1. ordered Ge0.75Si0.25 (P-4m2), -3% biaxial strain parallel to (100): DFT-r2SCAN strain energy 23.95 meV per atom, average in-plane stress (tensile positive) -5.993 GPa
2. AlN2Ni6Tl (P4/mmm), +1.5% biaxial strain parallel to (001): DFT-PBEsol DOS within ~0.2 eV of EF 0.561 states/eV per atom, strain energy 4.574 meV per atom, average in-plane stress (tensile positive) 4.479 GPa
3. Ga3O6Sc (R32): MACE-MPA-0+D3(BJ) (machine-learned potential) ΔHf -2.47 eV per atom
4. BaI2LuP (P-6m2), external pressure of 6 GPa: DFT-r2SCAN calculated band gap 0.74 eV
5. AgMg (R-3m): DFT (LDA) volume 17.5 Å3/atom; vs measured: AgMg (Pm-3m): volume = 18.00 Å³/atom (diffraction)
6. Ge2N3Na (Cmc21), uniaxially strained by -1.5% along [010]: r2SCAN+D3(BJ)-ATM strain energy 1.845 meV per atom, stress along the uniaxial loading direction (positive for tension) -3.243 GPa
7. HgMg2SeTe2 (P3m1), +2.4% biaxial strain parallel to (0001): PW91 calculated minimum direct band gap 0.389 eV
8. CsRbHfI6 (F-43m): HSE03 calculated minimum direct band gap 2.751 eV